Computed values

## SbSeBr (Pnma)
optB86b-vdW results
V/N: 31.2 Å³/atom

## Ni6Co2Hf6Sc3 (P-31m)
DFT-r2SCAN results
V/N: 16.5 Å³/atom

## B2SeS2 (P21/m)
DFT-r2SCAN results
V/N: 23.3 Å³/atom

## L10 PtCr
DFT-PBE results
V/N: 14.2 Å³/atom

## TaThB4 (Cmmm)
DFT-r2SCAN results
V/N: 11.7 Å³/atom

## CuCeGe (P6_3/mmc)
DFT-r2SCAN results
V/N: 21.2 Å³/atom
experimental value: volume = 21.15 Å³/atom (diffraction)

## Rh2Ni4Hf5As6 (Cm)
DFT-r2SCAN results
V/N: 17.7 Å³/atom

## LaPuOF5 (P-6m2)
DFT-r2SCAN results
V/N: 12.7 Å³/atom

## Cu2La2O5 (C2/c)
r2SCAN+rVV10 results
V/N: 12.6 Å³/atom
experimental value: Cu2La2O5 (Pbam): volume = 12.53 Å³/atom (diffraction)

## AcSbTe (Pnma)
r2SCAN+rVV10 results
V/N: 34.1 Å³/atom

## β-ZrNBr
r2SCAN+rVV10 results
V/N: 18.7 Å³/atom
experimental value: ZrNBr (Pmmn): volume = 21.37 Å³/atom (diffraction)

## Mn3PtBe (I4mm)
DFT-r2SCAN results
V/N: 13.4 Å³/atom

## NbNI (P4/nmm)
r2SCAN+D4 results
V/N: 25.5 Å³/atom

## ilmenite-type LiAsO3 (R-3)
r2SCANh results
V/N: 9.4 Å³/atom
experimental value: volume = 9.48 Å³/atom (diffraction)

## CoK2O3 (Cmcm)
DFT-HSE06 results
V/N: 15.1 Å³/atom

## CrO (P4_2/m)
r2SCAN+U results
V/N: 11.0 Å³/atom